Computed values

Zr6Nb (R-3) was studied in MACE-MPA-0 (machine-learned potential) (remark: without LO-TO splitting), where its highest zone-center phonon equals 132 cm-1.

Within hybrid DFT (HSE06), CaLa₂Ir (R3m, No. 160) is found to have a volume of 38.4 Å³/atom.

Within LDA (VWN), MgSnNi2 (Fm-3m) is found to have a density of states within about 0.2 eV of the Fermi level of 0.495 states/eV per atom and a mean Fermi velocity of 6.556 10⁵ m/s.

TiP (Fm-3m) (on the lattice of AlP) was studied in DFT (r2SCAN) (remark: without LO-TO splitting), where its highest zone-center phonon equals 310 cm-1.

Lu2Ru3Pt (R-3m) was studied in DFT-PBEsol, where its lowest optical phonon at the zone centre (negative if imaginary) equals 82.91 cm⁻¹.

Within hybrid DFT (HSE06), wurtzite InP (P6₃mc, No. 186) (-4.5% equibiaxial strain in (10-10)) is found to have a calculated band gap of 1.33 eV. Measurements on InP (P63mc) find a band gap of 1.42 eV (nanostructure, 300 K, photoluminescence).

Within DFT-PBEsol, Tl6AsPO8 (P3) is found to have a volume of 20.3 Å³/atom.

Mo₃S₃Se₂Te (P3m1, No. 156) (uniaxial strain ∥ [1-100]: -0.8%) was studied in rVV10, where its energy relative to the unstrained cell equals 0.622 meV/atom and its uniaxial stress, positive in tension equals -1.236 GPa.

Pt₃Zn (Cmmm, No. 65) was studied in hybrid DFT (HSE06), where its formation energy equals -0.43 eV/atom.

Ga₂BP₃ (Cmc2₁, No. 36) (uniaxial strain ∥ [010]: -1.5%) was studied in PET-OMAD-S (machine-learned potential), where its energy relative to the unstrained cell equals 1.918 meV/atom and its uniaxial stress, positive in tension equals -2.482 GPa.

Within DFT-PBEsol, NbMoCN (R3m) (at 5 GPa) is found to have a volume of 10.4 Å³/atom.

Within DFT (r2SCAN), ordered Hf₁.₅Ti₀.₅Ge (Fmm2, No. 42) is found to have a formation energy of -0.67 eV/atom.

Within Stillinger-Weber (force field), Cd₃HgZn₂Te₃Se₃ (Cm, No. 8) is found to have a transverse speed of sound in a polycrystal of 1.972 km/s and an elastic Debye temperature of 213.7 K.

CoPt₇ (I4/mmm, No. 139) was studied in MACE-MPA-0 (machine-learned potential), where its formation energy equals -0.04 eV/atom.

Rh₂Au₃ (I4/mmm, No. 139) was studied in SOGGA, where its magnetic moment equals 0.20 μB/atom.

Within DFT-PBEsol, MgCdSn2O6 (R3) is found to have an elastic constant C13 of 109.3 GPa, an elastic constant C33 of 232.6 GPa, an elastic constant C44 of 76.98 GPa, a Poisson's ratio (Hill average) of 0.299, a longitudinal speed of sound in a polycrystal of 6.411 km/s and a transverse speed of sound in a polycrystal of 3.435 km/s.